formula	space group	measured	theory	formation enthalpy [eV atom⁻¹]
trigonal Tc4Ru	P-3m1, No. 164	-	r2SCAN+rVV10	0.0
trigonal ThHgSbP	P3m1, No. 156	-	HSE06	-0.6
tetragonal ordered Cs0.5Rb0.5N3	P4/nbm, No. 125	-	r2SCAN	-0.2
cubic Nb3Co3Sb4	I-43d, No. 220	-	r2SCAN	-0.1
cubic Cs2TlAgF6	Fm-3m, No. 225	-	r2SCAN	-2.3
rhombohedral calcium uranate	-	formation enthalpy = -478.4 kcal/mol (298 K)	r2SCAN+rVV10	-3.5
KMgP	P4/nmm	-	r2SCAN+rVV10	-0.8
hexagonal YPd2Al	P63/mmc, No. 194	-	r2SCAN	-1.0
orthorhombic Zr3Co3Sb4	Fdd2, No. 43	-	r2SCAN	-0.5
monoclinic molybdenum trioxide	P21, No. 4	MoO3 (Pnma): formation enthalpy = -744.5 kJ/mol (powder, combustion calorimetry)	r2SCAN+rVV10	-2.1
trigonal LiScZn2Si2	P-3m1, No. 164	-	r2SCAN	-0.4
rhombohedral rubidium calcium chloride	R-3c, No. 167	-	r2SCAN	-2.6
cubic SrPd	Fm-3m, No. 225	-	r2SCAN	-0.4
triclinic HgAuF5	P-1, No. 2	-	optB86b-vdW	-1.3
tetragonal Sc2O	I41/amd, No. 141	-	r2SCAN	-2.1
orthorhombic TlCaF3	Imma, No. 74	-	r2SCAN+rVV10	-3.3